Q: What does r2SCAN give for CuCrRhSe₄ in Imma, No. 74?
A: The mean atomic volume is 19.6 Å³/atom.

Q: What does r2SCAN give for CaAg₄Sn₁₂ in Im3̄, No. 204?
A: The mean atomic volume is 26.6 Å³/atom.

Q: What does r2SCAN+U give for LiTl₃V₂Cl₉ in C2/m, No. 12?
A: The mean atomic volume is 24.1 Å³/atom.

Task: estimate the r2SCAN result for YAg₂SbSe₄ in P2/m, No. 10.
Answer: mean atomic volume 24.0 Å³/atom

Task: estimate the r2SCAN+rVV10 result for La₅YSe₆ in C2/m, No. 12.
Answer: mean atomic volume 27.3 Å³/atom

Task: estimate the r2SCAN result for HfCo4Ge2 in P42/mnm.
Answer: mean atomic volume 13.3 Å³/atom

Q: What does r2SCAN give for Ta2Ru3Ge in P4/mmm?
A: The mean atomic volume is 15.0 Å³/atom.

Task: estimate the r2SCAN+rVV10 result for Cs₂CaPuBr₆ in Fm3̄m, No. 225.
Answer: mean atomic volume 38.3 Å³/atom

Q: What does r2SCAN give for Cu2MgAsSe4 in I-42m?
A: The mean atomic volume is 23.5 Å³/atom.

Task: estimate the r2SCAN result for Ba₅In₂ in C2/c, No. 15.
Answer: mean atomic volume 48.7 Å³/atom

Q: What does r2SCAN give for MgAu2ZnAl in P3m1?
A: The mean atomic volume is 18.0 Å³/atom.

Task: estimate the r2SCAN result for Hf₂MnCoIr₂Al₂ in P4̄m2, No. 115.
Answer: mean atomic volume 15.3 Å³/atom

Task: estimate the r2SCAN+U+rVV10 result for PbVI₄ in C2/m, No. 12.
Answer: mean atomic volume 37.9 Å³/atom

Task: estimate the r2SCAN+rVV10 result for PbGdAuTe₃ in Cmcm, No. 63.
Answer: mean atomic volume 29.6 Å³/atom

Q: What does r2SCAN+U give for Sr₂PbMnO₆ in P2₁/c, No. 14?
A: The mean atomic volume is 12.8 Å³/atom.

Task: estimate the r2SCAN result for CaSc₅Al₃ in P6₃/mcm, No. 193.
Answer: mean atomic volume 22.3 Å³/atom

Q: What does r2SCAN give for Cs₂RbIrO₄ in I4̄m2, No. 119?
A: The mean atomic volume is 21.9 Å³/atom.

Measurements on C6H4F2O (P212121) find a volume of 10.53 Å³/atom (200 K, diffraction).
Task: estimate the r2SCAN+rVV10 result for C6H4F2O in P212121.
Answer: mean atomic volume 9.7 Å³/atom

Q: What does r2SCAN give for TiFe₂Rh in F4̄3m, No. 216?
A: The mean atomic volume is 13.2 Å³/atom.

Task: estimate the r2SCAN result for Zr₆CoAl₂ in P6̄2m, No. 189.
Answer: mean atomic volume 20.2 Å³/atom

Q: What does r2SCAN give for Sc₂MgSn₂ in Cmc2₁, No. 36?
A: The mean atomic volume is 23.9 Å³/atom.

Task: estimate the r2SCAN result for Fe₂Ge₃ in Pcca, No. 54.
Answer: mean atomic volume 14.0 Å³/atom

Task: estimate the r2SCAN result for BaScMgPt2 in I-4m2.
Answer: mean atomic volume 23.5 Å³/atom

Q: What does r2SCAN give for LaAu₂ZnGa₂ in P3̄m1, No. 164?
A: The mean atomic volume is 20.0 Å³/atom.

Measurements on HfMo2 (Fd-3m) find a volume of 17.93 Å³/atom (diffraction).
Task: estimate the r2SCAN result for HfMo2 in P63/mmc.
Answer: mean atomic volume 17.9 Å³/atom

Q: What does r2SCAN+rVV10 give for ordered In₁.₅Al₀.₅Cl₃ in Cmc2₁, No. 36?
A: The mean atomic volume is 31.1 Å³/atom.

Task: estimate the r2SCAN+rVV10 result for BSeF in P3m1.
Answer: mean atomic volume 15.8 Å³/atom

Q: What does r2SCAN+rVV10 give for CsMnPaSe₄ in P2₁/m, No. 11?
A: The mean atomic volume is 30.0 Å³/atom.

Task: estimate the r2SCAN+U+rVV10 result for BaMnO₂At in Cmcm, No. 63.
Answer: mean atomic volume 24.4 Å³/atom

Q: What does r2SCAN give for MnRu₅Ga₄ in P4/mmm, No. 123?
A: The mean atomic volume is 13.4 Å³/atom.

Task: estimate the r2SCAN result for FeGe₄P₄ in P1, No. 1.
Answer: mean atomic volume 17.3 Å³/atom

Q: What does r2SCAN give for Lu2ReB6 in Pbam?
A: The mean atomic volume is 10.3 Å³/atom.